crystal	symmetry	case	method	remark	result	expt.
Na3CdH5	I4/mcm	-	HISS	-	calculated bandgap energy 4.48 eV	-
ordered Cs0.2Rb0.8Cl	No. 71	-	PET-OMAD-S (machine-learned potential)	-	bulk modulus K 16 GPa	-
AlNbO4	No. 13	-	r2SCAN	-	volume 10.0 Å³/atom	-
ZrTiCu	No. 129	-	PBEsol+DMFT	-	calculated bandgap energy 0.00 eV	-
Ti2HfC3	No. 71	-	HSE06	without LO-TO splitting	ω_max(Γ) 699 cm^-1	-
Ir5Ru3	P4/mmm	-	r2SCAN	-	lowest zone-centre optic mode frequency (negative when imaginary) 77.61 cm^-1	-
LaInSi2	P-3m1	-	SCAN	doubtful: it includes the strain energy of another functional's geometry	E_f -0.42 eV/atom	-
AsP	No. 164	at 6 GPa	r2SCAN+D3(BJ)	-	calculated bandgap energy 0.00 eV	P0.5As0.5 (alloy, Cmce) at ambient pressure: band gap 0.26 eV (absorption edge from polarised infrared reflection)